Ca2FeN2 (C2/m); PET-OMat-S (machine-learned potential) (remark: not the ground state); modulus of rigidity (Hill average): 37.40 GPa; Young's modulus (Voigt–Reuss–Hill average): 95.47 GPa; polycrystalline Poisson's ratio ν (Hill average): 0.277; polycrystalline longitudinal elastic wave velocity vl: 5.852 km s⁻¹; polycrystalline transverse sound velocity: 3.252 km s⁻¹; Debye temperature (elastic): 433.4 K
AlGeTe3 (P21/m); DFT-PBEsol; volume per atom: 29 Å³ per atom
W2MoCo (R-3m); BEEF-vdW; calculated band gap: 0.0 eV
rock-salt YSe (Fm-3m), +0.8% uniaxial strain along [001]; SOGGA; volume per atom: 23 Å³ per atom [experimental value: unstrained YSe (Fm-3m): volume 23.19 Å³/atom (diffraction)]
MnPd6In (Cmcm); EV93; total magnetic moment per atom: 0.6 Bohr magnetons per atom
PtNi2Cu3 (Amm2), applied [001]–[100] shear of +3.38%; TM; electronic DOS in a window of about ±0.2 eV centered on the Fermi energy: 0.718 states/eV per atom
Sn3SbO4F3 (R3); DFT-r2SCAN; ΔEf: -1.8 eV per atom
ZnPb3S4 (R-3m); BEEF-vdW; mh* (harmonic average over directions): 0.208 m0